| compound | symmetry | theory | remark | result | experiment |
|---|---|---|---|---|---|
| delta-Ni3Nb | - | rev-vdW-DF2 | - | E_form -0.33 eV/atom | formation enthalpy -127.2 kJ/mol (powder, calorimetry) |
| Ni | Fm-3m | vdW-DF-cx | - | net magnetic moment μ 0.64 μB per atom | saturation moment per atom 0.606 μB (at absolute zero) |
| Ba3Bi2TeO9 | P-3c1 | B3LYP | - | E_form -1.98 eV/atom | - |
| layered perovskite distrontium ruthenate | I4/mmm, No. 139 | r2SCANh | - | cell parameter a 3.874 Å; lattice parameter c 12.718 Å | a = 3.87, c = 12.74 Å (K2NiF4 type) |
| matlockite-type bismuth oxychloride | - | optB86b-vdW | without LO-TO splitting | maximum zone-center phonon frequency (no LO-TO splitting) 466 cm⁻¹ | - |
| mercuric chloride (HgCl2) | Pnma, No. 62 | DFT-PBE | it relaxed far from the starting structure | cell parameter a 14.221 Å; b 6.783 Å; lattice parameter c 4.234 Å | a = 12.735, b = 5.963, c = 4.325 Å (diffraction, on the paper's own axes) |
| orthorhombic terbium manganite | - | PBE0 | - | E_form -2.88 eV/atom | - |
| lanthanum tetraboride (LaB4) | P4/mbm, No. 127 | DFT-PBE | - | E_form -0.57 eV/atom | - |
| pyrite-type manganese diselenide | - | MS2 | in its own antiferromagnetic order | net magnetic moment μ 0.00 μB per atom | MnSe2 (P-3m1): saturation moment per atom 1.3 μB (monolayer, film, approximate, MBE-grown on GaSe-seeded GaAs) |
| MgO | Fm-3m | PET-OMAD, harmonic, on a structure that the potential relaxed and DFT didn't | without LO-TO splitting | maximum zone-center phonon frequency (no LO-TO splitting) 400 cm⁻¹ | highest zone-centre phonon 396.5 cm⁻¹ (rocksalt, single crystal, 295 K, infrared reflectance) |
| 1T-zirconium diselenide | - | revPBE | it relaxed far from the starting structure; the highest polar mode's | zone-center transverse-optic mode frequency ωTO 242 cm⁻¹ | - |
| CaCu5-type lanthanum pentanickel | P6/mmm, No. 191 | r2SCAN+D4 | - | cell parameter a 4.943 Å; lattice parameter c 3.928 Å | a = 5.017, c = 3.982 Å |
| gurimite (barium orthovanadate) | - | optB86b-vdW | - | cell parameter a 5.765 Å; lattice parameter c 21.321 Å | a = 5.762, c = 21.287 Å (diffraction) |
| pyrite-type NiS2 | Pa-3 | DFT-PBEsol | - | E_form -0.36 eV/atom | formation enthalpy -124.9 kJ/mol (298 K) |
| lanthanum tritelluride (LaTe3) | Cmcm, No. 63 | B3LYP | it relaxed far from the starting structure | E_form -1.16 eV/atom | - |
| Al2Mg3Si3O12 garnet | - | DFT-HSE06 | - | highest vibrational frequency at Γ including longitudinal-transverse optical splitting 1075 cm⁻¹ | - |